First-principles data

Within revPBE, RuNbO<sub>4</sub> (Cmmm) is found to have a total magnetic moment per atom of 0.06 μB per atom.

HfV<sub>2</sub>C<sub>3</sub> (C2/m) was studied in LDA (remark: doubtful: it includes the strain energy of another functional's geometry), where its enthalpy of formation equals -0.57 eV per atom.

Within PBEsol, Sn<sub>2</sub>Si<sub>4</sub>C<sub>5</sub>Ge (P3m1) is found to have a calculated band gap E<sub>g</sub> of 0.00 eV.

Ga<sub>2</sub>Al<sub>2</sub>SbPAs<sub>2</sub> (Aem2) (-1.5% isotropic strain within the (010) plane) was studied in HSE06, where its calculated minimum direct energy gap equals 1.396 eV.

Within r2SCAN, cubic perovskite BaMoO<sub>3</sub> (external pressure of 20 GPa) is found to have a lowest zone-centre optic mode frequency (negative when imaginary) of 171.8 cm⁻¹.

Within SevenNet-0 (machine-learned potential), Pb<sub>2</sub>ZrRuO<sub>6</sub> (P4/mmm) (remark: without LO-TO splitting) is found to have a highest optical phonon frequency at Γ of 636 cm⁻¹.

PbHfSb2S2 (P4mm) was studied in PBE, where its calculated band gap E<sub>g</sub> equals 0.00 eV.

Within HSE06, a two-dimensional structure of Mo<sub>2</sub>SeTe<sub>3</sub> (uniaxial strain ε<sub>yy</sub> = +1%, y in-plane and ⊥ shortest lattice vector) is found to have a calculated band gap E<sub>g</sub> of 1.73 eV.

Within r2SCAN, Ge2SSe3 (C2) is found to have an enthalpy of formation of -0.33 eV per atom.

Within PET-OMat-S (machine-learned potential), LiAuB<sub>2</sub>Si<sub>2</sub> (P-3m1) (remark: without LO-TO splitting) is found to have a highest optical phonon frequency at Γ of 758 cm⁻¹.

Within LDA, CaCu5-type LaNi<sub>5</sub> (+1% isotropic strain within the (0001) plane) is found to have a mean atomic volume of 13.4 Å^3/atom. In the lab, unstrained LaNi5 (P6/mmm) shows a volume of 14.42 Å³/atom (diffraction).

Within r2SCAN+rVV10, LaTaO4 (P2/c) (+1% uniaxial strain along [001], other dimensions held) is found to have a CBM effective mass of 1.63 m0.